DFT results

Formula & Symmetry & System & Theory & Remark & Result & measured \\
\hline
TaMoS4 & - & sheet, +1.5% biaxial strain in its plane & GGA-PBEsol & - & N(E) within ~0.2 eV of E$_{F}$ 0.420 states/eV per atom & - \\
A15 Nb$_{3}$Al & - & - & GGA-PBEsol & - & N(E) within ~0.2 eV of E$_{F}$ 1.464 states/eV per atom & - \\
monoclinic Ni$_{2}$GeSi & P2$_{1}$/m, No. 11 & - & GGA-PBEsol & - & N(E) within ~0.2 eV of E$_{F}$ 0.288 states/eV per atom & - \\
B2 LuAu & Pm-3m & on the lattice of YAu & GGA-PBEsol & - & N(E) within ~0.2 eV of E$_{F}$ 0.496 states/eV per atom; mean Fermi velocity ⟨v$_{F}$⟩ 7.032 10⁵ m/s; G$_{Hill}$ 34.80 GPa; modulus of elasticity (Hill average) 91.24 GPa; elastic stiffness coefficient c$_{11}$ 123.0 GPa; elastic stiffness coefficient c$_{12}$ 59.06 GPa & - \\
corundum-type Ti$_{2}$O$_{3}$ & - & at the lattice parameters of Fe$_{2}$O$_{3}$ & revPBE & doubtful & N(E) within ~0.2 eV of E$_{F}$ 0.352 states/eV per atom & - \\
trigonal Co$_{2}$RuSi$_{6}$ & P$\bar{3}$m1, No. 164 & - & GGA-PBEsol & - & N(E) within ~0.2 eV of E$_{F}$ 0.351 states/eV per atom & - \\
tetragonal Re$_{3}$Mn$_{3}$In$_{2}$C$_{2}$ & P$\bar{4}$m2, No. 115 & -4.5% biaxial (001) strain at constant perpendicular cell length & SCAN & not the ground state & N(E) within ~0.2 eV of E$_{F}$ 0.588 states/eV per atom; spin polarisation near the Fermi level -23.24 %; maximum local spin moment 2.646 μB & - \\
tetragonal SrCaRu$_{2}$O$_{6}$ & I$\bar{4}$2m, No. 121 & +1% strain applied along the [100] axis & LDA & - & N(E) within ~0.2 eV of E$_{F}$ 0.823 states/eV per atom; E$_{strained}$ − E$_{unstrained}$ 0.326 meV/atom; uniaxial stress (tension positive) 1.332 GPa & - \\
hexagonal Ti$_{4}$ZnPbC$_{2}$ & P$\bar{6}$m2, No. 187 & - & MS2 & - & N(E) within ~0.2 eV of E$_{F}$ 0.412 states/eV per atom & - \\
AlGa & P4/mmm & at 4 GPa & rVV10 & doubtful & N(E) within ~0.2 eV of E$_{F}$ 0.377 states/eV per atom & - \\
orthorhombic ScVSiGe & Pmc2$_{1}$, No. 26 & - & r²SCAN & - & N(E) within ~0.2 eV of E$_{F}$ 0.352 states/eV per atom & - \\
trigonal HgZnOS & P3m1, No. 156 & - & GGA-PBEsol & - & N(E) within ~0.2 eV of E$_{F}$ 0.187 states/eV per atom; mean Fermi velocity ⟨v$_{F}$⟩ 1.951 10⁵ m/s & - \\
tetragonal NiRu & P4/mmm, No. 123 & at the lattice parameters of NiFe & revPBE & - & N(E) within ~0.2 eV of E$_{F}$ 1.116 states/eV per atom; mean Fermi velocity ⟨v$_{F}$⟩ 4.379 10⁵ m/s; maximum local spin moment 0.000 μB & - \\
rhombohedral FeMnSSe & R3m, No. 160 & (10$\bar{1}$0) in-plane biaxial strain of -2.4% & vdW-DF & - & N(E) within ~0.2 eV of E$_{F}$ 0.466 states/eV per atom; mean Fermi velocity ⟨v$_{F}$⟩ 3.060 10⁵ m/s; spin polarisation near the Fermi level 48.55 %; maximum local spin moment 3.597 μB & - \\
trigonal PtNiAl$_{3}$ & P3m1, No. 156 & +1.6% strain applied along the [1$\bar{1}$00] axis & LDA & - & N(E) within ~0.2 eV of E$_{F}$ 0.218 states/eV per atom & - \\
B2 NiAl & Pm-3m & - & PW91 & - & N(E) within ~0.2 eV of E$_{F}$ 0.419 states/eV per atom; mean Fermi velocity ⟨v$_{F}$⟩ 7.022 10⁵ m/s; G$_{Hill}$ 70.74 GPa; modulus of elasticity (Hill average) 185.0 GPa; elastic stiffness coefficient c$_{11}$ 205.3 GPa; elastic stiffness coefficient c$_{12}$ 137.2 GPa & shear modulus = 71.5 GPa (polycrystal, 295 K), Young's modulus = 206 GPa (B2), C11 = 212 GPa, C12 = 137 GPa \\
cubic FeCoPd$_{2}$ & Fm$\bar{3}$m, No. 225 & - & GGA-PBEsol & - & N(E) within ~0.2 eV of E$_{F}$ 1.570 states/eV per atom; mean Fermi velocity ⟨v$_{F}$⟩ 2.157 10⁵ m/s; spin polarisation near the Fermi level -87.15 %; maximum local spin moment 3.067 μB & - \\
Ga2STe2 & - & sheet & PBE+D3(BJ) & - & N(E) within ~0.2 eV of E$_{F}$ 0.356 states/eV per atom & - \\
hexagonal Tl & P6$_{3}$/mmc, No. 194 & - & GGA-PBEsol & - & N(E) within ~0.2 eV of E$_{F}$ 0.462 states/eV per atom; mean Fermi velocity ⟨v$_{F}$⟩ 10.53 10⁵ m/s & - \\
monoclinic KFeSe$_{2}$ & C2/c, No. 15 & - & r²SCAN & not the ground state & N(E) within ~0.2 eV of E$_{F}$ 0.308 states/eV per atom; spin polarisation near the Fermi level 98.23 %; maximum local spin moment 2.776 μB & ordered moment = 3 μB (for Fe, moment perpendicular to chain) \\
tetragonal Cu$_{2}$MnSnO$_{4}$ & I$\bar{4}$2m, No. 121 & - & r²SCAN & doubtful & N(E) within ~0.2 eV of E$_{F}$ 0.335 states/eV per atom; spin polarisation near the Fermi level 67.90 % & - \\
hexagonal Mg$_{2}$Ag$_{3}$In$_{3}$ & P$\bar{6}$m2, No. 187 & (0001) in-plane biaxial strain of -1.2% & GGA-PBE & - & N(E) within ~0.2 eV of E$_{F}$ 0.294 states/eV per atom; E$_{strained}$ − E$_{unstrained}$ 1.650 meV/atom; mean in-plane normal stress in the tension-positive convention -0.911 GPa & - \\
CoNiGeSi & P21 & - & PW91 & - & N(E) within ~0.2 eV of E$_{F}$ 0.447 states/eV per atom & - \\
HfNb2MoN4 & Cm & +1.5% uniaxial strain along [001] & GGA-PBE & - & N(E) within ~0.2 eV of E$_{F}$ 0.330 states/eV per atom; E$_{strained}$ − E$_{unstrained}$ 3.175 meV/atom; uniaxial stress (tension positive) 6.435 GPa & - \\
orthorhombic Fe$_{2}$PtNi & Pmmm, No. 47 & at the lattice parameters of Fe$_{2}$PtPd & LDA & - & N(E) within ~0.2 eV of E$_{F}$ 0.729 states/eV per atom; mean Fermi velocity ⟨v$_{F}$⟩ 3.617 10⁵ m/s; spin polarisation near the Fermi level -43.92 %; maximum local spin moment 2.655 μB & - \\
orthorhombic LiLaCdP$_{2}$ & Pmmm, No. 47 & under 2.5 GPa pressure & GGA-PBE & doubtful & N(E) within ~0.2 eV of E$_{F}$ 0.219 states/eV per atom & - \\
AlB2-type VB$_{2}$ & - & under 16 GPa pressure & GGA-PBE & - & N(E) within ~0.2 eV of E$_{F}$ 0.385 states/eV per atom; mean Fermi velocity ⟨v$_{F}$⟩ 5.143 10⁵ m/s & - \\
orthorhombic TiTaSi$_{4}$ & F222, No. 22 & - & MS2 & - & N(E) within ~0.2 eV of E$_{F}$ 0.250 states/eV per atom & - \\
tetragonal HfW & P4/mmm, No. 123 & - & GGA-PBEsol & - & N(E) within ~0.2 eV of E$_{F}$ 1.023 states/eV per atom; mean Fermi velocity ⟨v$_{F}$⟩ 4.821 10⁵ m/s & - \\
trigonal AgCuIn & P3m1, No. 156 & - & GGA-PBEsol & - & N(E) within ~0.2 eV of E$_{F}$ 0.224 states/eV per atom & - \\
tetragonal LaFe$_{2}$Pb$_{2}$ & I4/mmm, No. 139 & - & GGA-PBEsol & - & N(E) within ~0.2 eV of E$_{F}$ 0.848 states/eV per atom; spin polarisation near the Fermi level -37.62 %; maximum local spin moment 2.637 μB & - \\
orthorhombic Pt$_{3}$Pd$_{3}$Si$_{2}$ & Pmmm, No. 47 & at the lattice parameters of Pt$_{3}$Ni$_{3}$Si$_{2}$ & GGA-PBE & - & N(E) within ~0.2 eV of E$_{F}$ 0.296 states/eV per atom & - \\